- orthorhombic Rh<sub>3</sub>MnLa<sub>2</sub>Sb<sub>4</sub> in C222, Ag substituting for Rh (5-fold site), site fraction 1/9: BLYP (remark: doubtful: it includes the strain energy of another functional's geometry) substitutional energy 1.05 eV
- InLiSi<sub>2</sub>O<sub>6</sub> clinopyroxene(001) surface, 7.6 Å thick film: HSE06 surface energy γ 1.43 J/m2
- CdGeAsP in P1: optB88-vdW average DOS within approximately ±0.4 eV of the Fermi level 0.268 states/eV per atom
- RhCo2Al3 in P4/mmm, neutral Co-on-Rh antisite, 24-atom cell: PBEsol average DOS within approximately ±0.4 eV of the Fermi level 0.459 states/eV per atom, M<sub>tot</sub> per cell 0.002 μ_B, largest atomic spin magnetic moment 0.000 μ_B, degree of spin polarisation around E<sub>F</sub> 1.58 %
- tetragonal In<sub>2</sub>CuPt<sub>9</sub> in P4/mmm, neutral vacant Pt site (site 4 of 4), cell size N<sub>atoms</sub> = 24: r²SCAN mean outward relaxation of the nearest neighbours around the defect -0.036 Å, maximum displacement of a host atom from its unrelaxed position 0.172 Å
- rhombohedral AlCu<sub>6</sub>Co(11-20) surface in R-3m, 8.0 Å thick film: SevenNet-l3i5 (machine-learned potential) surface energy γ 1.53 J/m2
- monoclinic Sn<sub>2</sub>AgSb<sub>3</sub> in Cc, neutral vacant Sn site (site 1 of 2), vs. pure elements, 36 atoms/cell: HSE06 (remark: doubtful: it includes the strain energy of another functional's geometry) ΔE<sub>f</sub> 1.00 eV
- zinc indium selenide, Li substituting for Zn in a sheet, site fraction 1/4: WC (remark: doubtful: the moment doesn't fit the electron count, so bands are partly filled on this k-mesh) M<sub>tot</sub> per cell 0.633 μ_B, largest atomic spin magnetic moment 0.075 μ_B
- LiNO3 in C2/c, Cl substituting for O, 1 in 18: r²SCAN substitutional energy 2.46 eV
- trigonal In<sub>2</sub>Pd<sub>2</sub>Sc in P-3m1: PBEsol average DOS within approximately ±0.2 eV of the Fermi level 0.357 states/eV per atom
- rhombohedral AuCo<sub>3</sub>Sb<sub>12</sub> in R-3, neutral vacant Sb site (next to 1 Au, 1 Co and 2 Sb), cell size N<sub>atoms</sub> = 32: r²SCAN mean outward relaxation of the nearest neighbours around the defect -0.043 Å, maximum displacement of a host atom from its unrelaxed position 0.231 Å
- monoclinic Zn<sub>3</sub>Sb<sub>2</sub>O<sub>6</sub> in P2<sub>1</sub>/c: r²SCAN G<sub>H</sub> 17.55 GPa, Hill-averaged Young's modulus 42.20 GPa, highest Gamma-point phonon wavenumber of the calculated cell 753.6 cm-1, Poisson's ratio (Voigt–Reuss–Hill average) 0.203, v<sub>L</sub> (polycrystal) 3.075 km/s, transverse wave speed c<sub>T</sub> in a polycrystalline solid 1.878 km/s
- GaNi<sub>2</sub>Mg, (110)-oriented slab, with a thickness of about 8 Å: PBEsol work function Φ 4.28 eV
- trigonal Cu<sub>2</sub>AsCl in P3m1: r²SCAN unit-cell edge length a 3.388 Å, c-axis length 6.878 Å, ρ 5.767 g/cm^3, mean nearest-neighbour (NN) spacing 2.368 Å, smallest interatomic separation 2.257 Å
- Sn<sub>2</sub>Ge<sub>2</sub>S<sub>3</sub>Se<sub>5</sub>, Ga substituting for Ge (next to 2 S and 4 Se) in a sheet, site fraction 1/4: rev-vdW-DF2 (remark: doubtful) work function Φ 6.30 eV
- silicon(311) surface, 6.6 Å slab, dangling bonds saturated with H: HISS calculated E<sub>g</sub> 2.91 eV [measured: bulk Si (diamond cubic, Fd-3m): band gap 1.1 eV]